DFT results

In2GaAl2N5 in No. 160 | r²SCAN+SOC | theoretical minimum direct energy gap: 1.201 eV
KBrCl2 in No. 194 | DFT (LDA) | elastic stiffness coefficient c44: -0.34 GPa
Sc2GeTe in No. 194 | DFT-HSE06 | DOS within ~0.2 eV of E_F: 0.116 states/eV per atom | Voigt–Reuss–Hill shear modulus: 46.87 GPa | modulus of elasticity (Hill average): 116.1 GPa | elastic stiffness coefficient c11: 126.9 GPa | elastic stiffness coefficient c12: 45.01 GPa | elastic stiffness coefficient c13: 48.61 GPa
Cd2Zn5Te7 in No. 160 | MACE-MPA-0 (machine-learned potential) | elastic stiffness coefficient c44: 14.16 GPa | isotropic Poisson ratio (VRH): 0.322 | longitudinal wave speed c_L in a polycrystal: 3.444 km/s | transverse sound velocity v_t of the polycrystalline aggregate: 1.765 km/s | θ_D from the mean sound velocity: 185.8 K
Y2PtCu in No. 38 | PET-OMat-S (machine-learned potential) | B_0: 83 GPa
HfCu2 in No. 191, +2.25% isotropic strain within the (0001) plane | DFT-r2SCAN (remark: without LO-TO splitting) | maximum zone-center phonon frequency (no LO-TO splitting): 219 1/cm
TaNb3As2P2 in No. 8 | WC | volume: 16.4 Å3/atom
Mg2LaZnP3 in No. 194 | WC | hole eff. mass (directional harmonic avg.): 0.256 m₀
NiAs-type MgS in P63/mmc | r²SCAN+D4 | volume: 17.5 Å3/atom; vs lab value: MgS (Fm-3m): volume = 17.61 Å³/atom (diffraction)
ordered GaP0.5Sb0.5 in No. 122 | DFT-HSE06 | theoretical minimum direct energy gap: 1.623 eV
TaIrRhZn in I-4m2, +0.75% uniaxial strain along [001] | DFT-HSE06 | theoretical energy gap: 0.00 eV
TiVSeTe3 in No. 156 | DFT-HSE06 | theoretical energy gap: 0.00 eV